At the MACE-MPA-0 (machine-learned potential) level, B4Al2Sb2PN3 [Pm] shows a bulk modulus B_0 of 48 GPa. At the PBEsol level, Zn2HfSnO6 [R3] shows a bulk modulus B_0 of 185 GPa. According to SevenNet-l3i5 (machine-learned potential), Ta2YLaO8 [C2] has a bulk modulus B_0 of 135 GPa. At the MACE-MPA-0 (machine-learned potential) level, ThPt2 [Fd-3m] (on the lattice of ThIr2) shows a bulk modulus B_0 of 220 GPa. According to rVV10, orthorhombic SnSe [Pnma] has a bulk modulus B_0 of 30 GPa. As measured, SnSe (Pnma) has a bulk modulus of 31 GPa (isothermal). According to MACE-MPA-0 (machine-learned potential), Zn5S2SeTe2 [C2221] has a bulk modulus B_0 of 52 GPa. According to PET-OMat-S (machine-learned potential), NbTiSi2 [Pmm2] has a bulk modulus B_0 of 144 GPa. At the PET-MAD-S 1.6 (machine-learned potential) level, ordered Si0.5Ge0.5 [P-3m1] shows a bulk modulus B_0 of 77 GPa. According to PET-MAD-S 1.6 (machine-learned potential), Ti6Hf2CN3 [C2/m] has a bulk modulus B_0 of 182 GPa. According to r2SCAN, VTa3C4 [Pm-3m] has a bulk modulus B_0 of 331 GPa. According to PET-MAD-S 1.6+D3(BJ) (machine-learned potential), WS2 [P63/mmc] has a bulk modulus B_0 of 71 GPa. Experiment gives it a bulk modulus of 61 GPa. At the PET-OMat-S (machine-learned potential) level, SnCuMg [F-43m] shows a bulk modulus B_0 of 69 GPa.